{"compound": "Cs2AgYBr6", "space_group": "P4/mmm", "system": "P4/mmm order with 67% unlike pairs", "method": "PET-OMAD-S (machine-learned potential)", "volume [Å³/atom]": 34.4}
{"compound": "ordered Hg₀.₂₅Zn₀.₇₅Se₀.₅Te₀.₅", "space_group": "Pmm2, No. 25", "method": "GGA-PBEsol", "bulk modulus [GPa]": 54}
{"compound": "CoCu₂MnO₄", "space_group": "I4̄m2, No. 119", "system": "under biaxial strain of -1% in the (001) plane", "method": "GGA-PBEsol", "net magnetic moment [μB/atom]": 0.57}
{"compound": "MoRu", "space_group": "P6̄m2, No. 187", "method": "vdW-DF-cx", "lowest optical phonon at the zone centre (negative if imaginary) [cm⁻¹]": 136.2}
{"compound": "ordered MgSn₀.₅Si₀.₅N₂", "space_group": "I4̄, No. 82", "method": "PET-OMAD-S (machine-learned potential)", "lowest optical phonon at the zone centre (negative if imaginary) [cm⁻¹]": 217.2}
{"compound": "rock-salt KBr", "space_group": "Fm-3m", "system": "at 2 GPa", "method": "PET-OMat-S+D3(BJ) (machine-learned potential)", "volume [Å³/atom]": 32.1, "experiment": "KBr (Fm-3m) at ambient pressure: volume 35.69 Å³/atom (diffraction)"}
{"compound": "Pb3SiS8", "space_group": "R-3m", "system": "on the lattice of Sn3SiS8", "method": "LDA", "density of states within about 0.4 eV of the Fermi level [states/eV per atom]": 0.318}
{"compound": "ordered Sb₂Se₁.₅Te₁.₅", "space_group": "Pmn2₁, No. 31", "system": "under biaxial strain of +1% in the (010) plane", "method": "PBE+D3", "mean electron effective mass [m_e]": 0.17}
{"compound": "ferroelectric LiNbO₃", "space_group": "R3c, No. 161", "method": "GGA-PBEsol", "static dielectric constant": 38.6, "experiment": "static permittivity 28 (single crystal, 298 K, component along modulating field)"}
{"compound": "ordered GaSe₀.₇₅S₀.₂₅", "space_group": "P3m1, No. 156", "system": "+2% equibiaxial strain in (0001), other strain components zero", "method": "PBE+D3(BJ)", "hole mass (harmonic mean over directions) [m_e]": 0.225, "energy relative to the unstrained cell [meV/atom]": 6.369, "mean in-plane stress, positive in tension [GPa]": 2.248}
{"compound": "cubic double perovskite O₆Pb₂ScTa", "method": "vdW-DF-C09", "volume [Å³/atom]": 13.4}
{"compound": "MgZnGe2O4", "space_group": "Pm", "method": "LDA", "remark": "doubtful: it includes the strain energy of another functional's geometry", "formation energy [eV/atom]": -1.71}
{"compound": "In₂Ni₃Sn₂", "space_group": "C2/m, No. 12", "method": "PET-OMat-S (machine-learned potential)", "lowest optical phonon at the zone centre (negative if imaginary) [cm⁻¹]": 82.01}
{"compound": "HgTe", "space_group": "F-43m", "system": "+1.6% uniaxial strain along [110]", "method": "GGA-PBE", "energy relative to the unstrained cell [meV/atom]": 0.996, "uniaxial stress, positive in tension [GPa]": 0.559}
{"compound": "AsBrPbSr", "space_group": "Pmm2, No. 25", "method": "HSE06@PBE", "calculated band gap [eV]": 0.77}
{"compound": "AlBSb₂", "space_group": "R3m, No. 160", "system": "under biaxial strain of +0.5% in the (0001) plane", "method": "r²SCAN", "remark": "doubtful: the average over energy may be far from the value at the Fermi level itself, and can even change the other way", "density of states within about 0.2 eV of the Fermi level [states/eV per atom]": 0.017}